DFT results

DFT (r2SCAN) predicts that cubic La4O (No. 221) (-0.8% biaxial strain in the (110) plane) has a density of 6.832 g/cm³, a mean nearest-neighbour (NN) spacing of 2.799 Å, a d_min(O–first shell) of 2.579 Å, a longest O bond length in the first coordination shell of 2.595 Å and an out-of-plane strain normal to (110) of 0.487 %.
DFT (r2SCAN) predicts that Ga2AsP (P-4m2) (3 + 3 superlattice) has a density of 4.746 g/cm³, a mean nearest-neighbour (NN) spacing of 2.402 Å, a lattice parameter a of 3.931 Å, a unit-cell parameter c of 16.67 Å, an average nearest-neighbor distance around P (CN = 4) of 2.379 Å and an average nearest-neighbor distance around As (CN = 4) of 2.435 Å.
DFT (r2SCAN) predicts that monoclinic Au2GeO3 (No. 9) has a density of 9.288 g/cm³, a mean nearest-neighbour (NN) spacing of 1.837 Å, a lattice parameter a of 6.782 Å, a lattice parameter b of 11.12 Å, a unit-cell parameter c of 5.318 Å and an interaxial angle β in the conventional cell of 113.5 degrees.
DFT (r2SCAN) gives tetragonal Pb4Sr (No. 139) a density of 8.566 g/cm³, a mean nearest-neighbour (NN) spacing of 3.283 Å, a lattice parameter a of 4.896 Å, a unit-cell parameter c of 14.82 Å and an average Pb-site bond length (first coordination sphere) of 3.256 Å.
DFT (r2SCAN) predicts that orthorhombic Sn2Zr (No. 63) has a density of 7.870 g/cm³, a mean nearest-neighbour (NN) spacing of 2.974 Å, a lattice parameter a of 4.147 Å, a lattice parameter b of 15.91 Å, a unit-cell parameter c of 4.204 Å and an average Sn-site bond length (first coordination sphere) of 3.019 Å.
DFT (r2SCAN) gives rhombohedral Ca2O6SbY (No. 146) a density of 4.773 g/cm³, a mean nearest-neighbour (NN) spacing of 2.083 Å, a lattice parameter a of 5.688 Å, a unit-cell parameter c of 14.41 Å and a ⟨d⟩ from the Ca site to its 3 NNs of 2.333 Å.
DFT (PBEsol) predicts that tetragonal NiPd5 (No. 123) has a density of 11.74 g/cm³, a mean nearest-neighbour (NN) spacing of 2.640 Å, a lattice parameter a of 2.714 Å, a unit-cell parameter c of 11.34 Å and a ⟨d⟩ from the Pd site to its 12 NNs of 2.719 Å.
DFT (r2SCAN) gives tetragonal SZn (No. 87) a density of 3.476 g/cm³, a mean nearest-neighbour (NN) spacing of 2.282 Å, a lattice parameter a of 9.857 Å, a unit-cell parameter c of 3.833 Å and a ⟨d⟩ from the S site to its 4 NNs of 2.347 Å. Measurements on SZn (phase not stated) find a density of 4 g/cm³ (pigment).
DFT (r2SCAN) predicts that trigonal BaLi2Te2 (No. 164) has a density of 4.290 g/cm³, a mean nearest-neighbour (NN) spacing of 2.939 Å, a lattice parameter a of 4.776 Å, a unit-cell parameter c of 7.964 Å and a ⟨d⟩ from the Te site to its 4 NNs of 2.876 Å.
DFT (PBEsol) predicts that tetragonal NiRhTi2 (No. 123) has a density of 7.764 g/cm³, a mean nearest-neighbour (NN) spacing of 2.596 Å, a lattice parameter a of 2.958 Å, a unit-cell parameter c of 6.289 Å and a ⟨d⟩ from the Ti site to its 8 NNs of 2.617 Å.
DFT (r2SCAN) gives Mo4Rh3Pt (Fmm2) a density of 12.59 g/cm³, a mean nearest-neighbour (NN) spacing of 2.709 Å, a lattice parameter a of 5.464 Å, a lattice parameter b of 8.844 Å, a unit-cell parameter c of 9.687 Å and a ⟨d⟩ from the Rh site to its 12 NNs of 2.747 Å.
DFT (r2SCAN) gives orthorhombic InSe (No. 58) a density of 5.797 g/cm³, a mean nearest-neighbour (NN) spacing of 2.647 Å, a lattice parameter a of 4.875 Å, a lattice parameter b of 11.02 Å, a unit-cell parameter c of 4.135 Å and a ⟨d⟩ from the Se site to its 3 NNs of 2.675 Å. Experiment gives InSe (phase not stated) a density of 5.55 g/cm³.
DFT (r2SCAN) gives triclinic AlAsS3Se (No. 1) a density of 3.036 g/cm³, a mean nearest-neighbour (NN) spacing of 2.225 Å, a lattice parameter a of 5.726 Å, a lattice parameter b of 5.838 Å, a unit-cell parameter c of 6.051 Å and a ⟨d⟩ from the Al site to its 4 NNs of 2.301 Å.
r²SCAN+D3(BJ) gives orthorhombic Cu2O6SiSn (No. 25) (remark: not the ground state) a density of 5.234 g/cm³, a mean nearest-neighbour (NN) spacing of 1.822 Å, a lattice parameter a of 2.966 Å, a unit-cell parameter c of 5.012 Å and a ⟨d⟩ from the Si site to its 4 NNs of 1.654 Å.
DFT (r2SCAN) gives orthorhombic Ge2V (No. 70) a density of 7.482 g/cm³, a mean nearest-neighbour (NN) spacing of 2.549 Å, a lattice parameter a of 4.790 Å, a lattice parameter b of 8.484 Å, a unit-cell parameter c of 8.572 Å and a ⟨d⟩ from the V site to its 14 NNs of 2.857 Å.
DFT (r2SCAN) predicts that Ga2AlAs3 (P-3m1) has a density of 5.779 g/cm³, a mean nearest-neighbour (NN) spacing of 2.643 Å, a lattice parameter a of 3.756 Å, a unit-cell parameter c of 9.201 Å and a ⟨d⟩ from the Ga site to its 6 NNs of 2.669 Å.
rVV10 predicts that Cu2WBr6 (R-3) has a density of 5.597 g/cm³, a mean nearest-neighbour (NN) spacing of 2.414 Å and a lattice parameter a of 6.635 Å.
hybrid DFT (HSE06) gives monoclinic Al3As2GaPSb (No. 6) a density of 3.950 g/cm³, a mean nearest-neighbour (NN) spacing of 2.450 Å, a lattice parameter a of 7.045 Å, a lattice parameter b of 4.068 Å, a unit-cell parameter c of 7.051 Å and an interaxial angle β in the conventional cell of 109.4 degrees.
DFT (r2SCAN) predicts that Sc2FePd (P4/mmm) has a density of 6.440 g/cm³, a mean nearest-neighbour (NN) spacing of 2.732 Å, a lattice parameter a of 3.193 Å, a unit-cell parameter c of 6.377 Å and a ⟨d⟩ from the Fe site to its 8 NNs of 2.699 Å.
DFT (r2SCAN) predicts that tetragonal AuCuHgS4Sn (No. 82) has a density of 6.467 g/cm³, a mean nearest-neighbour (NN) spacing of 2.372 Å, a lattice parameter a of 5.728 Å, a unit-cell parameter c of 11.08 Å and a ⟨d⟩ from the Au site to its 4 NNs of 2.512 Å.
DFT (r2SCAN) predicts that Mn2NiSn (F-43m) (remark: not the ground state) has a density of 7.828 g/cm³, a mean nearest-neighbour (NN) spacing of 2.705 Å, a lattice parameter a of 6.247 Å and a ⟨d⟩ from the Ni site to its 8 NNs of 2.705 Å. Experiment gives it a = 6.1 Å.
DFT (r2SCAN) gives Ba4SnSiS8 (Pm) a density of 3.930 g/cm³, a mean nearest-neighbour (NN) spacing of 2.512 Å, a lattice parameter a of 6.906 Å, a lattice parameter b of 6.912 Å, a unit-cell parameter c of 8.908 Å and an interaxial angle β in the conventional cell of 108.8 degrees.
DFT (r2SCAN) gives cubic CoRuW6 (No. 200) a density of 17.45 g/cm³, a mean nearest-neighbour (NN) spacing of 2.534 Å, a lattice parameter a of 4.935 Å and a ⟨d⟩ from the W site to its 14 NNs of 2.868 Å.
hybrid DFT (HSE06) gives La2Pb2S3OCl2 (Pm) a density of 4.687 g/cm³, a mean nearest-neighbour (NN) spacing of 2.639 Å, a lattice parameter a of 6.972 Å, a lattice parameter b of 4.142 Å, a unit-cell parameter c of 11.03 Å and an interaxial angle β in the conventional cell of 103.1 degrees.
DFT (r2SCAN) predicts that Cu2NiSiS4 (I-42m) (remark: not the ground state) has a density of 4.109 g/cm³, a mean nearest-neighbour (NN) spacing of 2.196 Å, a lattice parameter a of 5.192 Å, a unit-cell parameter c of 10.26 Å and a ⟨d⟩ from the Ni site to its 4 NNs of 2.263 Å.
hybrid DFT (HSE06) gives LiRbS (P42/mmc) a density of 2.272 g/cm³, a mean nearest-neighbour (NN) spacing of 3.091 Å, a lattice parameter a of 5.072 Å, a unit-cell parameter c of 7.071 Å and a ⟨d⟩ from the Li site to its 4 NNs of 3.091 Å.
DFT (r2SCAN) gives Cs3KRb2Au3F3 (Cm) a density of 5.474 g/cm³, a mean nearest-neighbour (NN) spacing of 2.860 Å, a lattice parameter a of 7.397 Å, a lattice parameter b of 12.86 Å, a unit-cell parameter c of 8.371 Å and an interaxial angle β in the conventional cell of 106.8 degrees.
DFT (r2SCAN) gives TiRhAl2 (I4/mmm) (at 4.5 GPa) a density of 5.992 g/cm³, a mean nearest-neighbour (NN) spacing of 2.644 Å and a ⟨d⟩ from the Al site to its 12 NNs of 2.768 Å.
DFT (r2SCAN) gives tetragonal LaNaO4Zr (No. 129) a density of 4.997 g/cm³, a mean nearest-neighbour (NN) spacing of 2.112 Å, a lattice parameter a of 3.920 Å and a ⟨d⟩ from the Zr site to its 5 NNs of 2.026 Å.
DFT (r2SCAN) predicts that hexagonal Al2NiRuTi2 (No. 187) has a density of 5.997 g/cm³, a mean nearest-neighbour (NN) spacing of 2.519 Å, a lattice parameter a of 4.336 Å, a unit-cell parameter c of 5.262 Å and a ⟨d⟩ from the Ru site to its 11 NNs of 2.694 Å.
DFT (r2SCAN) predicts that tetragonal CaCu2P4 (No. 139) has a density of 3.861 g/cm³, a mean nearest-neighbour (NN) spacing of 2.364 Å, a lattice parameter a of 6.834 Å, a unit-cell parameter c of 5.361 Å and a ⟨d⟩ from the Cu site to its 4 NNs of 2.282 Å.
DFT (r2SCAN) predicts that trigonal Ga5In3N8 (No. 156) has a density of 6.472 g/cm³, a mean nearest-neighbour (NN) spacing of 1.985 Å, a lattice parameter a of 3.312 Å, a unit-cell parameter c of 21.75 Å and a ⟨d⟩ from the In site to its 4 NNs of 2.111 Å.